We ran EAM (force field) on tetragonal Fe2Co5 [I4/mmm] (-1.5% biaxial strain in the (001) plane, other dimensions held) and found that its energy relative to the unstrained structure is 5.145 meV/atom and its average in-plane stress (tensile positive) is -5.250 GPa.

When BP (F-43m) is measured, the smallest direct gap is 4.25 eV (film, photo- and electroreflectance). When c-boron phosphide (+2.4% biaxial strain in the (110) plane) is calculated with PBE0, the calculated minimum vertical band gap is 4.504 eV.

We ran DFT-r2SCAN on orthorhombic ZrSnS4 [Cmmm] and found that its E_f is -1.02 eV/atom.

When orthorhombic ordered Mg0.25Zn0.75O [Pmm2] (at 20 GPa) is calculated with DFT-PBEsol (remark: without LO-TO splitting), the highest optical phonon frequency at Γ is 671 cm⁻¹.

When L12 Au3Ni [Pm-3m] is calculated with DFT-PBEsol, the bulk modulus B is 184 GPa.

We ran SevenNet-l3i5 (machine-learned potential) on tetragonal Cu2Co3Ni3 [P-4m2] and found that its lowest zone-center optical phonon frequency (negative if imaginary) is 137.4 cm⁻¹.

We ran vdW-DF-cx on rocksalt vanadium carbide and found that its bulk modulus B is 323 GPa.

We ran DFT-PBEsol on trigonal Co3NiSiGe [P3m1] and found that its cell volume per atom is 10.8 A^3/atom.

When hexagonal-diamond Ge [P63/mmc] (+3.6% biaxial strain in the (10-10) plane, other dimensions held) is calculated with optB86b-vdW, the calculated band gap is 0.00 eV.

Measurements on CdS (F-43m) find a highest zone-centre phonon of 246 cm⁻¹ (film, 4.1 nm, 100 K, in situ resonant Raman). When zincblende cadmium sulphide [F-43m] (+1.5% biaxial strain in the (111) plane, other dimensions held) is calculated with DFT-PBEsol (remark: without LO-TO splitting), the highest optical phonon frequency at Γ is 223 cm⁻¹.

When tetragonal Ba2ZrPbO6 [I4/m] is calculated with DFT-r2SCAN, the cell volume per atom is 15.3 A^3/atom.

When orthorhombic SZO [Imma] (-1.6% biaxial strain in the (001) plane) is calculated with DFT-PBE, the longest Zr–neighbour distance in the first coordination sphere is 2.098 Å and the lattice strain Δd/d0 of the (001) planes is 1.027 %.

When rhombohedral Hg3Al2S6 [R3] is calculated with SevenNet-l3i5 (machine-learned potential), the cell volume per atom is 25.5 A^3/atom.

We ran DFT-PBEsol on cubic dimagnesium carbide [Fm-3m] and found that its cell volume per atom is 13.3 A^3/atom.

Measurements on RbMnF3 (Pm-3m) find a bulk modulus of 67.5 GPa (perovskite, 300 K, adiabatic, ultrasonic pulse). When perovskite RbMnF3 [Pm-3m] is calculated with SevenNet-0 (machine-learned potential), the bulk modulus B is 52 GPa.

When trigonal W3MoCrN5 [P3m1] is calculated with SevenNet-l3i5 (machine-learned potential) (remark: without LO-TO splitting), the highest optical phonon frequency at Γ is 600 cm⁻¹.

When tetragonal ordered Hf0.5Zr0.5Se2 [P-4m2] is calculated with DFT-PBE, the calculated minimum vertical band gap is 0.375 eV.

We ran GLLB-SC on Sn2ZnF6 [Immm] (remark: doubtful) and found that its orientationally averaged effective hole mass (harmonic average) is 3.013 m_e.

We ran DFT (LDA) on trigonal W3MoS2Se6 [P3m1] and found that its cell volume per atom is 18.8 A^3/atom.

When Ga6P4SbAs [Cm] is calculated with DFT-PBEsol, the mean distance between the gallium site and the 4 closest atoms is 2.420 Å.

We ran EAM (force field) on Pt3NiAl4 [R3] (+1% biaxial strain in the (0001) plane) and found that its lowest zone-center optical phonon frequency (negative if imaginary) is 50.98 cm⁻¹.

We ran DFT-PBEsol on rhombohedral ordered Mg3As1.5P0.5 [R-3m] and found that its cell volume per atom is 22.9 A^3/atom.

We ran GFN1-xTB (tight binding) on a sheet of ZrSe2 (-1.2% uniaxial strain along a shortest lattice vector) and found that its energy relative to the unstrained structure is 0.909 meV/atom and its uniaxial membrane stress (negative in compression) is -0.556 N/m.

When TaNb3C4 [Cmmm] is calculated with PET-MAD-S 1.6 (machine-learned potential) (remark: without LO-TO splitting), the highest optical phonon frequency at Γ is 585 cm⁻¹.